Computed values

Mg2Sc2MoWO8 (C2/m), ε_[010] = -0.75%, uniaxial; r2SCAN+D3(BJ)-ATM (remark: not the ground state); calculated direct gap E_g,dir 1.074 eV
LiNbO2 (P63/mmc); r2SCANh; calculated direct gap E_g,dir 2.388 eV
MgZn4SSe4 (I-4m2); HSE; calculated direct gap E_g,dir 2.685 eV
ordered Mg0.25Zn0.75S (P3m1); HSE; calculated direct gap E_g,dir 3.520 eV; vs experiment: Mg0.25Zn0.75S (alloy, P63mc): band gap = 3.95 eV (film, 300 K, optical transmission)